When Co$_5$Ir (space group Amm2) (+1% biaxial strain in the (100) plane) is calculated with DFT (PBE), the density of states within about 0.2 eV of the Fermi energy is 1.100 states/eV per atom, the spin polarization near the Fermi level is -26.73 %, the largest local spin magnetic moment μ$_{spin}$ is 1.768 Bohr magnetons, the strain energy is 3.134 meV atom⁻¹ and the average in-plane normal stress (+ tensile, − compressive) is 4.403 GPa.
We ran MACE-MPA-0+D3(BJ) (machine-learned potential) on NaLiY2S4 (space group P-1) (P-1 order) and found that its G$_{Hill}$ is 34.69 GPa, its Young's modulus (Voigt–Reuss–Hill average) is 85.60 GPa, its max. Γ phonon freq. (computed cell) is 318.4 cm⁻¹, its total energy with respect to the C2/m-ordered phase is 18.91 meV atom⁻¹, its Hill-averaged Poisson ratio is 0.234 and its polycrystalline longitudinal elastic wave velocity v$_l$ is 5.434 km/s.
We ran LDA (VWN) on cubic perovskite strontium titanium oxide (+1.5% shear strain between [110] and [001]) and found that its computed smallest valence-to-conduction band gap at the same k-point is 2.070 eV. Experiment gives unstrained SrTiO3 (Pm-3m) a smallest direct gap of 3.85 eV (spectroscopic ellipsometry at room temperature).
When NiPtIr$_2$Si$_4$ (space group Pm) (-3% biaxial strain in the (100) plane, other dimensions held) is calculated with r2SCAN meta-GGA, the average nearest-neighbor distance is 2.337 angstrom, the d$_{min}$(Ir–first shell) is 2.319 angstrom and the maximum distance from Ir to its first-shell neighbors is 2.838 angstrom.
When HgNSe3 (space group C2/m) is calculated with PBE+D3(BJ), the density of states within about 0.2 eV of the Fermi energy is 0.385 states/eV per atom.
When HfZrTiN3 (space group P3m1) (-0.5% biaxial strain in the (0001) plane) is calculated with PET-OMat-S (machine-learned potential), the strain energy is 0.732 meV atom⁻¹ and the average in-plane normal stress (+ tensile, − compressive) is -2.105 GPa.
When lacunar spinel AlMo$_4$S$_8$ (space group F$\bar{4}$3m) (+1.5% biaxial strain in the (001) plane) is calculated with DFT-LDA, the net magnetic moment μ is 0.00 μB per atom.
When 1T-tantalum(IV) selenide (-2.25% biaxial strain in the (0001) plane) is calculated with r2SCAN+rVV10, the density of states within about 0.2 eV of the Fermi energy is 0.459 states/eV per atom, the ⟨v$_F$⟩ is 5.837 10⁵ m/s, the strain energy is 12.76 meV atom⁻¹ and the average in-plane normal stress (+ tensile, − compressive) is -4.052 GPa.
We ran DFT (PBEsol) on La3ScO6 (space group R3) (+0.8% biaxial strain in the (0001) plane) and found that its average volume per atom is 17.3 Å³ per atom.
We ran DFT (PBE) on Cs2TeSe2 (space group Cmc21) (-0.8% uniaxial strain along [010]) and found that its m$_h$* (harmonic average over directions) is 1.648 m_0, its strain energy is 0.216 meV atom⁻¹ and its uniaxial stress σ (positive in tension) is -0.160 GPa.
We ran MACE-MPA-0 (machine-learned potential) on NiCaSi$_2$O$_6$ clinopyroxene (+2% uniaxial strain along [001]) and found that its average volume per atom is 11.5 Å³ per atom. Experimentally, unstrained NiCaSi2O6 (C2/c) has a volume of 10.89 Å³/atom (diffraction).
When ZrNbSr$_2$O$_6$ (space group P4/mmm) is calculated with MACE-MPA-0 (machine-learned potential), the B$_0$ is 159 GPa.